[MACE-MPA-0+D3(BJ) (machine-learned potential)] InGa2TeSe2 (P3m1) (remark: without LO-TO splitting): highest-frequency Γ mode without LO–TO splitting = 270 1/cm
[HSE06] K2NaBi (P63/mmc) (remark: without LO-TO splitting): highest-frequency Γ mode without LO–TO splitting = 146 1/cm
[PBEsol] MnZn2CoSe4 (P-42m), +1.5% uniaxial strain along [001], other dimensions held (remark: doubtful; without LO-TO splitting): highest-frequency Γ mode without LO–TO splitting = 270 1/cm
[SevenNet-0 (machine-learned potential)] BaPt₂Zn₂ (I4/mmm) (remark: without LO-TO splitting): highest-frequency Γ mode without LO–TO splitting = 146 1/cm
[HSE06] MgCdZn₂Se₂S₂ (C2) (remark: without LO-TO splitting): highest-frequency Γ mode without LO–TO splitting = 350 1/cm
[SevenNet-0 (machine-learned potential)] Ag₅Pt (Cmmm) (remark: without LO-TO splitting): highest-frequency Γ mode without LO–TO splitting = 159 1/cm
[PBEsol] wurtzite InSb (P63mc), -0.75% uniaxial strain along [0001] (remark: without LO-TO splitting): highest-frequency Γ mode without LO–TO splitting = 175 1/cm [experiment: unstrained InSb (zincblende, F-43m): highest zone-centre phonon 179.6 cm⁻¹ (300 K, polarized micro-Raman)]
[PBEsol] MgZrRu₄ (F-43m) (remark: without LO-TO splitting): highest-frequency Γ mode without LO–TO splitting = 322 1/cm
[PBEsol] Y₂C₃N₆ (C2/m) (remark: without LO-TO splitting): highest-frequency Γ mode without LO–TO splitting = 2081 1/cm
[r2SCAN] ScZrF₆ (Fm-3m) (remark: without LO-TO splitting): highest-frequency Γ mode without LO–TO splitting = 529 1/cm
[PET-OMAD-S (machine-learned potential)] NbTaSi₂C₄ (P3m1), uniaxial strain ε = -2.4% along [11-20] (remark: without LO-TO splitting): highest-frequency Γ mode without LO–TO splitting = 731 1/cm
[r2SCAN] Ba₂ZrSnO₆ (Fm-3m) (remark: without LO-TO splitting): highest-frequency Γ mode without LO–TO splitting = 776 1/cm
[r2SCAN] CsInBr₃ (Imm2), -3% (001) biaxial strain (remark: without LO-TO splitting): highest-frequency Γ mode without LO–TO splitting = 234 1/cm
[HSE06] orthorhombic NiGe, +1.6% (010) biaxial strain (remark: doubtful: the k-mesh, or the interpolation on it, may be too coarse; without LO-TO splitting): highest-frequency Γ mode without LO–TO splitting = 272 1/cm
[MACE-MPA-0 (machine-learned potential)] Cs₂ZnF₅ (P4/mmm), +2% (001) biaxial strain (remark: without LO-TO splitting): highest-frequency Γ mode without LO–TO splitting = 431 1/cm
[PBEsol] RbNa₂SbSeS₃ (Cm), lattice parameters set to CsNa₂SbSeS₃ values (remark: without LO-TO splitting): highest-frequency Γ mode without LO–TO splitting = 360 1/cm
[PET-OMAD-S (machine-learned potential)] Cu₃Al (I4/mmm) (remark: without LO-TO splitting): highest-frequency Γ mode without LO–TO splitting = 280 1/cm
[PBEsol] CsSrTlI₆ (P312) (remark: without LO-TO splitting): highest-frequency Γ mode without LO–TO splitting = 132 1/cm
[rVV10] TiSnS₃Se (Pm), at 8 GPa (remark: without LO-TO splitting): highest-frequency Γ mode without LO–TO splitting = 348 1/cm
[SevenNet-0 (machine-learned potential)] AgAuICl (Cm) (remark: without LO-TO splitting): highest-frequency Γ mode without LO–TO splitting = 294 1/cm
[PBEsol] Ca2RhLiN (P4/mmm) (remark: without LO-TO splitting): highest-frequency Γ mode without LO–TO splitting = 729 1/cm
[r2SCAN] CsAgAlF₆ (C2) (remark: without LO-TO splitting): highest-frequency Γ mode without LO–TO splitting = 616 1/cm
[r2SCAN] Tl₃H₂F (Immm), at 1.5 GPa (remark: doubtful: this method may have relaxed the cell to another structure than the given one; without LO-TO splitting): highest-frequency Γ mode without LO–TO splitting = 501 1/cm
[MACE-MPA-0 (machine-learned potential)] Ga₂Al₃P₃As₂ (R3m) (remark: without LO-TO splitting): highest-frequency Γ mode without LO–TO splitting = 433 1/cm
[HSE06] ScPtPdIn (F-43m), -3.6% (111) biaxial strain (remark: without LO-TO splitting): highest-frequency Γ mode without LO–TO splitting = 246 1/cm
[optB88-vdW] RbCaH3 (Pm-3m) (remark: without LO-TO splitting): highest-frequency Γ mode without LO–TO splitting = 1122 1/cm
[SevenNet-0 (machine-learned potential)] Sr₂BiSbO₆ (R-3) (remark: without LO-TO splitting): highest-frequency Γ mode without LO–TO splitting = 641 1/cm
[PBEsol] GaAs (P42/mnm) (remark: without LO-TO splitting): highest-frequency Γ mode without LO–TO splitting = 279 1/cm [experiment: GaAs (F-43m): highest zone-centre phonon 267.5 cm⁻¹ (zone-centre TO phonon)]
[PBEsol] pyrochlore Lu2Ge2O7 (Fd-3m) (remark: without LO-TO splitting): highest-frequency Γ mode without LO–TO splitting = 755 1/cm
[GFN1-xTB (tight binding)] In₅As₄Sb (I-4) (remark: without LO-TO splitting): highest-frequency Γ mode without LO–TO splitting = 227 1/cm
[EAM (force field)] Pt3Ni2Au (P4/mmm), at 10 GPa (remark: without LO-TO splitting): highest-frequency Γ mode without LO–TO splitting = 250 1/cm
[r2SCAN] MnPtBr₆ (R-3) (remark: not the ground state; without LO-TO splitting): highest-frequency Γ mode without LO–TO splitting = 211 1/cm